DFT results

formula	space group	case	experiment	method	remark	result
CaLaAlO$_{4}$	I4mm, no. 107	(110) biaxial strain, ε$_{∥}$ = +3%, ε$_{⊥}$ = 0	-	DFT-r2SCAN	-	calculated E$_{g}$ 3.44 eV
Li$_{2}$TiWO$_{6}$	R3, no. 146	+2.4% strain along [0001], no Poisson relaxation	-	DFT-PBE	-	calculated minimum direct band gap 3.027 eV
MgO	-	two-dimensional crystal	-	DFT-PBE	-	electron affinity χ 1.41 eV
In$_{2}$MnF$_{4}$	I4/mmm, no. 139	-	-	DFT-PBEsol	-	net spin moment 0.71 μB per atom
SrAl2B2S7	R32	-	-	DFT-PBEsol	doubtful	harmonic mean of the directional hole effective masses 3.724 m₀
Cu$_{4}$MgPb	P$\bar{6}$m2, no. 187	under 10 GPa	-	DFT-r2SCAN	-	electronic DOS in a window of about ±0.2 eV centered on the Fermi energy 0.164 states/eV per atom
B2 TiRu	Pm$\bar{3}$m, no. 221	-	a = 3.06 Å (CsCl type)	DFT-PBEsol	-	ρ$_{calc}$ 8.749 g/cm3; ⟨d$_{NN}$⟩ 2.638 Å; a 3.046 Å; average distance from the Ti site to its 8 nearest neighbors 2.638 Å
RbMnBr$_{3}$	P6$_{3}$/mmc, no. 194	ferromagnetic	-	DFT-PBE	-	formation energy per atom -1.28 eV atom⁻¹
face-centered cubic Lu	-	-	Lu (hexagonal close packed, P63/mmc): density = 9.74 g/cm³ (293 K)	DFT-PBEsol	-	ρ$_{calc}$ 10.54 g/cm3; a 4.795 Å
CaTi2Pb2	P4/nmm	-	-	MACE-MPA-0 (machine-learned potential)	doubtful: it relaxed to a cell whose proportions differ from the given one's by over 8%	min. optical phonon freq. at Γ (imag. as negative) 34.82 cm⁻¹
B1 ZnSe	-	-	ZnSe (F-43m): shear modulus = 28.9 GPa (polycrystal, ultrasonic pulse-echo overlap), Young's modulus = 67 GPa (polycrystal, standard CVD)	DFT-PBEsol	-	electronic DOS in a window of about ±0.2 eV centered on the Fermi energy 0.336 states/eV per atom; average v$_{F}$ 5.185 10⁵ m/s; shear modulus (VRH average) 39.32 GPa; VRH-averaged elastic modulus E 101.9 GPa; second-order elastic constant C$_{11}$ 140.4 GPa; second-order elastic constant C$_{12}$ 54.46 GPa
Ti$_{2}$Nb$_{3}$CrN$_{6}$	P3m1, no. 156	-	-	DFT-PBEsol	-	formation energy per atom -1.36 eV atom⁻¹
hexagonal LaCl$_{3}$	-	(0001) biaxial strain, ε = -2.4%	-	PET-MAD-S 1.6 (machine-learned potential)	-	strain energy E$_{s}$ 3.827 meV per atom; mean in-plane normal stress in the tension-positive convention -0.993 GPa
Pt	-	-	-	rSCAN	-	electronic DOS in a window of about ±0.2 eV centered on the Fermi energy 1.785 states/eV per atom; average v$_{F}$ 4.205 10⁵ m/s
Pb$_{2}$TiSnO$_{6}$	Pmm2, no. 25	-	-	DFT-PBE	doubtful: it includes the strain energy of another functional's geometry	formation energy per atom -1.75 eV atom⁻¹
In$_{2}$SeS	P$\bar{3}$m1, no. 164	(0001) biaxial strain, ε = +0.5%	-	HSE06@PBE	-	calculated E$_{g}$ 1.17 eV
Ta$_{5}$ZrC$_{3}$Si$_{3}$	Cm, no. 8	-	-	DFT-PBE	-	calculated E$_{g}$ 0.00 eV
Hf$_{3}$TaSe$_{7}$Te	P3m1, no. 156	-	-	DFT-PBE	doubtful: it includes the strain energy of another functional's geometry	formation energy per atom -1.14 eV atom⁻¹
Na$_{6}$ZnSn$_{2}$	C2/m, no. 12	(010) biaxial strain, ε = -1.6%	-	DFT-PBEsol	-	electronic DOS in a window of about ±0.2 eV centered on the Fermi energy 0.096 states/eV per atom
HgZnS$_{2}$	R3m, no. 160	(0001) biaxial strain, ε = +1%	-	PET-OMat-S (machine-learned potential)	without LO-TO splitting	highest phonon wavenumber at q = 0 (without LO–TO splitting) 303 cm⁻¹
B$_{6}$N$_{5}$As	P$\bar{6}$2m, no. 189	-	-	GFN1-xTB (tight binding)	-	m$_{e}$* 0.33 m₀
MnFe$_{2}$Co$_{4}$Ni$_{5}$	Pmm2, no. 25	(001) biaxial strain, ε = +1.6%	-	MEAM (force field)	-	strain energy E$_{s}$ 4.231 meV per atom; mean in-plane normal stress in the tension-positive convention 3.660 GPa
ZnHgTe$_{2}$	R3m, no. 160	-	-	Stillinger-Weber (force field)	without LO-TO splitting	highest phonon wavenumber at q = 0 (without LO–TO splitting) 266 cm⁻¹
TiTaNbC$_{3}$	P$\bar{3}$m1, no. 164	P$\bar{3}$m1 chemical order, 33% hetero-pairs	-	DFT-PBEsol	doubtful: it includes the strain energy of another functional's geometry	ΔE vs. P3m1 order 0.469 meV per atom